| Formula | Space group | System | Method | Remark | Result | measured |
|---|---|---|---|---|---|---|
| CoSi2 | Fm-3m | (311) surface, outer planes as cut: Si/Si/Co/Si at depths of 0.0/0.8/1.2/1.6 Å | r2SCAN+rVV10//rev-vdW-DF2 | not checked against measurements | work function φ 4.84 eV | CoSi2 (Fm-3m): work function 4.77 eV (photoemission in ultrahigh vacuum) |
| polar Pca2₁ HfO₂ containing Cd on 3.12% of cation sites together with compensating O-site vacancies on 1.56% of O sites | - | unstressed, disorder represented by a single Hf₃₁CdO₆₃ quasirandom cell | r2SCAN+rVV10 | - | tr(ε^S)/3 (static, relative) 20.8; low-frequency dielectric constant along [100], the long axis, at constant strain 18.7; ε_22(0), electronic plus ionic, at fixed strain 22.1; static relative permittivity ε_r along the polar c-axis at constant strain 21.5 | - |
| gaseous BCl3(NH3) | - | - | PBE0-D3(BJ) | - | dipole moment 5.99 D; E_HOMO -8.08 eV; calculated ΔE_HOMO-LUMO 7.05 eV; zero-point vibrational energy (ZPVE) 128.0 kJ/mol; standard molar entropy at 298 K 331 J/(mol K); harmonic frequency of the mode with the highest IR intensity 987 1/cm | - |
| gas-phase protolysis MoCp(CO)2(NO) + HI → MoI(CO)2(NO) + CpH | - | - | ωB97M-V//ωB97X-D3(BJ) | this method missed its lab check on activation energies | activation enthalpy ΔH‡ at 298 K for the singlet pathway from isolated reactants 100.0 kJ/mol | - |